DFT results

formula	space group	case	functional	average volume per atom [Å^3/atom]	experiment
lanthanum yttriate (LaYO3)	P3m1	external pressure of 2.5 GPa	vdW-DF-cx	14.5	-
Pd	I4/mmm	-	MEAM (force field)	14.7	Pd (Fm-3m): volume 14.75 Å³/atom (diffraction)
Mg5Se4Te	I-4m2	-	DFT-LDA	27.0	-
CaSr3	Pm-3m	-	CHGNet 0.3.0 (machine-learned potential)	51.6	-